HgGeTe [No. 156]
functional: N12-SX
density of electronic states g(E) within roughly 0.4 eV on either side of the Fermi level: 0.130 states/eV per atom

ordered CdSe₀.₂Te₀.₈ [No. 160], (0001) in-plane biaxial strain of -3%
functional: Stillinger-Weber (force field)
strain energy E_s: 16.59 meV per atom
mean in-plane normal stress in the tension-positive convention: -2.765 GPa

Na₂NbO₃F [No. 107]
functional: RPA@r2SCAN
formation enthalpy: -2.68 eV per atom

ScAu₂Sn [No. 123]
functional: PET-OMat-S (machine-learned potential)
formation enthalpy: -0.54 eV per atom

Ni₂AuAg₃ [No. 123]
functional: HSE
remark: doubtful; without LO-TO splitting
top zone-centre optical mode: 192 cm^-1

orthorhombic RuB₂, (010) in-plane biaxial strain of +0.5%
functional: r²SCAN
density of electronic states g(E) within roughly 0.2 eV on either side of the Fermi level: 0.198 states/eV per atom
unscreened plasma energy averaged over polarisation directions: 3.620 eV
directionally averaged resistivity–mean free path product: 19.68 10⁻¹⁶ Ω m²
strain energy E_s: 0.895 meV per atom
mean in-plane normal stress in the tension-positive convention: 3.104 GPa

Hf₂NiAl₃ [No. 166]
functional: LDA
lowest q = 0 optical phonon frequency ν_opt (minus sign if imaginary): 107.1 cm^-1

Cu, uniaxial [110] strain of -1%
functional: LDA
density of electronic states g(E) within roughly 0.2 eV on either side of the Fermi level: 0.276 states/eV per atom
mean magnitude of the group velocity on the Fermi surface: 11.56 10⁵ m/s
unscreened plasma energy averaged over polarisation directions: 9.518 eV
directionally averaged resistivity–mean free path product: 6.325 10⁻¹⁶ Ω m²
strain energy E_s: 0.624 meV per atom
uniaxial stress (+ tensile, − compressive): -2.051 GPa
experiment: unstrained Cu (Fm-3m): plasma energy = 8.8 eV (Drude fit to optical data)

BaAg₂Se₂ [No. 164]
functional: LDA
calculated direct gap E_g,dir: 0.411 eV

Ta₂Ni [No. 69]
functional: LDA
density of electronic states g(E) within roughly 0.2 eV on either side of the Fermi level: 0.863 states/eV per atom
mean magnitude of the group velocity on the Fermi surface: 4.101 10⁵ m/s

Cs₂Fe₄Se₃S [No. 38]
functional: SevenNet-l3i5 (machine-learned potential)
Voigt–Reuss–Hill shear modulus: 27.53 GPa
VRH-averaged elastic modulus E: 68.94 GPa
ν (Hill average): 0.252
polycrystalline longitudinal elastic wave velocity v_l: 3.743 km s⁻¹
polycrystalline shear wave velocity: 2.155 km s⁻¹
θ_D from elastic constants: 257.3 K

RbK₂I₃ [No. 164]
functional: HSE
atomic volume: 47.6 Å³ per atom

Rb₂SiF₂Cl₄ [No. 12]
functional: BEEF-vdW
formation enthalpy: -2.18 eV per atom

hcp Ag [No. 194]
functional: SCC-DFTB (tight binding)
atomic volume: 19.3 Å³ per atom
experiment: volume = 17.81 Å³/atom (diffraction)

Ba₂Cu₂STeSe [No. 8], biaxially strained by +2% in the (001) plane, cell otherwise fixed
functional: r²SCAN
strain energy E_s: 6.707 meV per atom
mean in-plane normal stress in the tension-positive convention: 1.956 GPa

MgCuTe₂ [No. 38]
functional: r²SCAN
calculated electronic band gap: 0.00 eV